Computed values

monoclinic C7HClKNO4 (space group P2_1/c) was studied in r²SCAN+rVV10 shifted to the HSE06 gap, where its n∞ equals 1.90, its ε∞ equals 3.60, its refractive index at 589 nm equals 2.05, its long-wavelength birefringence equals 0.535, its optical birefringence at 589 nm equals 0.632 and its direct absorption onset at α = 1 μm⁻¹ equals 2.53 eV. Within r²SCAN shifted to the HSE06 gap, trigonal Rb3ScNb2O8 (space group P-3m1) is found to have a n∞ of 1.81, an ε∞ of 3.28, a refractive index at 589 nm of 1.84, a long-wavelength birefringence of 0.050, an optical birefringence at 589 nm of 0.053 and a Vd of 39. Cs3As2F9 (space group P-3m1) was studied in r²SCAN shifted to the HSE06 gap, where its n∞ equals 1.58, its ε∞ equals 2.49, its refractive index at 589 nm equals 1.60, its long-wavelength birefringence equals 0.035, its optical birefringence at 589 nm equals 0.044 and its Vd equals 34. C26H16N6 (space group P-1) was studied in r²SCAN+rVV10 shifted to the HSE06 gap, where its n∞ equals 1.82, its ε∞ equals 3.33, its refractive index at 589 nm equals 1.90, its long-wavelength birefringence equals 0.506, its optical birefringence at 589 nm equals 0.562 and its Vd equals 11. Within r²SCAN+rVV10 shifted to the HSE06 gap, triclinic C12H10N2O3 (space group P-1) is found to have a n∞ of 1.85, an ε∞ of 3.41, a refractive index at 589 nm of 1.92, a long-wavelength birefringence of 0.317, an optical birefringence at 589 nm of 0.365 and a Vd of 13. Within r²SCAN shifted to the HSE06 gap + SOC, orthorhombic CaYbBr4 (space group Cmmm) is found to have a n∞ of 1.76, an ε∞ of 3.11, a refractive index at 589 nm of 1.81, a long-wavelength birefringence of 0.044, an optical birefringence at 589 nm of 0.061 and a Vd of 14. Li6Nb2O7 (space group P-1) was studied in r²SCAN shifted to the HSE06 gap, where its n∞ equals 2.17, its ε∞ equals 4.70, its refractive index at 589 nm equals 2.21, its long-wavelength birefringence equals 0.546, its optical birefringence at 589 nm equals 0.556 and its direct absorption onset at α = 1 μm⁻¹ equals 1.52 eV. TlPbTmCl6 (space group P-31c) was studied in r²SCAN+rVV10 shifted to the HSE06 gap, where its n∞ equals 1.86, its ε∞ equals 3.48, its refractive index at 589 nm equals 1.91, its long-wavelength birefringence equals 0.051, its optical birefringence at 589 nm equals 0.057 and its Vd equals 26. trigonal CsScVBr6 (space group P312) was studied in r²SCAN+U+rVV10 shifted to the HSE06 gap, where its n∞ equals 1.78, its ε∞ equals 3.16, its refractive index at 589 nm equals 1.82, its long-wavelength birefringence equals 0.022, its optical birefringence at 589 nm equals 0.032 and its Vd equals 22. tetragonal Na3AmF8 (space group I4/mmm) was studied in r²SCAN shifted to the HSE06 gap, where its n∞ equals 1.64, its ε∞ equals 2.70, its refractive index at 589 nm equals 1.71, its long-wavelength birefringence equals 0.010, its optical birefringence at 589 nm equals 0.020 and its direct absorption onset at α = 1 μm⁻¹ equals 3.08 eV. Within r²SCAN+rVV10 shifted to the HSE06 gap, orthorhombic SrLa2Se4 (space group Cmcm) is found to have a n∞ of 2.44, an ε∞ of 5.97, a refractive index at 589 nm of 2.64, a long-wavelength birefringence of 0.036, an optical birefringence at 589 nm of 0.064 and a direct absorption onset at α = 1 μm⁻¹ of 2.56 eV. Within r²SCAN+rVV10 shifted to the HSE06 gap, orthorhombic BaLaAuTe2S (space group Cmcm) is found to have a n∞ of 2.86, an ε∞ of 8.17, a refractive index at 589 nm of 3.36, a long-wavelength birefringence of 0.063, an optical birefringence at 589 nm of 0.281 and a direct absorption onset at α = 1 μm⁻¹ of 2.00 eV. Within r²SCAN+rVV10 shifted to the HSE06 gap, monoclinic Ba2Sn3S8 (space group C2/m) is found to have a n∞ of 2.40, an ε∞ of 5.74, a refractive index at 589 nm of 2.57, a long-wavelength birefringence of 0.057, an optical birefringence at 589 nm of 0.082 and a direct absorption onset at α = 1 μm⁻¹ of 2.45 eV. monoclinic Tl2SrBe2F8 (space group C2) was studied in r²SCAN shifted to the HSE06 gap + SOC, where its n∞ equals 1.69, its ε∞ equals 2.85, its refractive index at 589 nm equals 1.72, its long-wavelength birefringence equals 0.031, its optical birefringence at 589 nm equals 0.039 and its Vd equals 33. Within r²SCAN+rVV10 shifted to the HSE06 gap, monoclinic Tl2USnS4 (space group P2/m) is found to have a n∞ of 2.93, an ε∞ of 8.57, a refractive index at 589 nm of 3.41, a long-wavelength birefringence of 0.127, an optical birefringence at 589 nm of 0.555 and a direct absorption onset at α = 1 μm⁻¹ of 1.91 eV. Within r²SCAN shifted to the HSE06 gap, Rb2(H3PO4)(SeO4) (space group Pc) is found to have a n∞ of 1.54, an ε∞ of 2.38, a refractive index at 589 nm of 1.56, a long-wavelength birefringence of 0.038, an optical birefringence at 589 nm of 0.039 and a Vd of 70. Within r²SCAN+rVV10 shifted to the HSE06 gap, orthorhombic Cs2Mn3Te4 (space group Ibam) is found to have a n∞ of 2.32, an ε∞ of 5.38, a refractive index at 589 nm of 2.48, a long-wavelength birefringence of 0.060, an optical birefringence at 589 nm of 0.082 and a Vd of 9.4. rhombohedral antimony(III) iodide (space group R-3) was studied in r²SCAN shifted to the HSE06 gap + SOC, where its n∞ equals 2.84, its ε∞ equals 8.05, its refractive index at 589 nm equals 3.56, its long-wavelength birefringence equals 0.107, its optical birefringence at 589 nm equals 0.374 and its direct absorption onset at α = 1 μm⁻¹ equals 2.27 eV. As measured, it has a refractive index of 2.78 (at 589 nm, 298 K), an electronic permittivity of 5.3 (in the basal plane) and a size of the birefringence of 0.46 (single crystal, at 700 nm, 295 K, uniaxial negative). Within r²SCAN+rVV10 shifted to the HSE06 gap, C13H15N3O8 (space group P-1) is found to have a n∞ of 1.73, an ε∞ of 2.99, a refractive index at 589 nm of 1.77, a long-wavelength birefringence of 0.374, an optical birefringence at 589 nm of 0.414 and a Vd of 25. triclinic C5H9N9O2S (space group P-1) was studied in r²SCAN+rVV10 shifted to the HSE06 gap, where its n∞ equals 1.76, its ε∞ equals 3.10, its refractive index at 589 nm equals 1.80, its long-wavelength birefringence equals 0.412, its optical birefringence at 589 nm equals 0.469 and its Vd equals 24. Within r²SCAN+rVV10 shifted to the HSE06 gap, tetragonal Cs2ZnPdCl6 (space group I4/mmm) is found to have a n∞ of 1.95, an ε∞ of 3.79, a refractive index at 589 nm of 2.08, a long-wavelength birefringence of 0.094, an optical birefringence at 589 nm of 0.069 and a direct absorption onset at α = 1 μm⁻¹ of 2.72 eV. Within r²SCAN shifted to the HSE06 gap, orthorhombic sodium magnesium orthophosphate (space group Pnma) is found to have a n∞ of 1.57, an ε∞ of 2.46, a refractive index at 589 nm of 1.58, a long-wavelength birefringence of 0.013, an optical birefringence at 589 nm of 0.013 and a Vd of 84. Within r²SCAN shifted to the HSE06 gap, tetragonal Li2MgTiO4 (space group I-4m2) is found to have a n∞ of 2.02, an ε∞ of 4.09, a refractive index at 589 nm of 2.08, a long-wavelength birefringence of 0.107, an optical birefringence at 589 nm of 0.112 and a Vd of 24. Within r²SCAN shifted to the HSE06 gap + SOC, rhombohedral Pb3CdSe4 (space group R-3m) is found to have a n∞ of 4.20, an ε∞ of 17.7, a refractive index at 589 nm of 4.88, a long-wavelength birefringence of 0.119, an optical birefringence at 589 nm of 0.220 and a direct absorption onset at α = 1 μm⁻¹ of 0.82 eV.